DFT results

crystal & space group & case & method & remark & volume [Å³/atom] & observed \\
\hline
4H-Au & - & ε_[0001] = -1.5%, uniaxial & PET-MAD-S 1.6 (machine-learned potential) & - & 17.8 & unstrained Au (Fm-3m): volume 16.88 Å³/atom (293 K, diffraction) \\
La2CrNiO6 & Fm-3m & - & DFT (PBEsol) & - & 11.2 & - \\
CrVO4-type VPO$_4$ & Cmcm, orthorhombic & - & DFT (PBEsol) & not the ground state & 10.6 & volume 10.65 Å³/atom (diffraction) \\
WAg & Pmma & - & rev-vdW-DF2 & - & 16.5 & - \\
Ba2PbZr3O9 & P4/mmm & at 5 GPa & DFT (r2SCAN) & - & 14.3 & - \\
CeNi4Cd & F-43m & -0.75% uniaxial strain along [001] & PET-OMat-S (machine-learned potential) & - & 14.7 & unstrained CeNi4Cd (F-43m): volume 14.72 Å³/atom (diffraction) \\
ordered PbHf$_{0.8}$Zr$_{0.2}$O$_3$ & Cmm2, orthorhombic & under biaxial strain of +2% in the (001) plane & MACE-MPA-0 (machine-learned potential) & - & 15.0 & - \\
ordered Ga$_{0.5}$In$_{0.5}$As$_{0.5}$Sb$_{0.5}$ & R3m, rhombohedral & ε_[0001] = +4.5%, uniaxial & PBEsol+D3(BJ) & - & 28.2 & - \\
Zn2AsBr & R-3m & - & DFT (r2SCAN) & - & 20.5 & - \\
tetragonal perovskite PbTiO$_3$ & - & under biaxial strain of +3% in the (110) plane & DFT (PBEsol) & - & 13.2 & unstrained PbTiO3 (P4mm): volume 12.62 Å³/atom (298 K, diffraction) \\
ordered Sn$_{0.2}$Si$_{0.8}$C & R3m, rhombohedral & under biaxial strain of +0.5% in the (0001) plane & GFN1-xTB (tight binding) & - & 11.8 & - \\
GeSi$_2$N$_4$ & Pm, monoclinic & under biaxial strain of -1.2% in the (100) plane & GFN1-xTB (tight binding) & - & 11.7 & - \\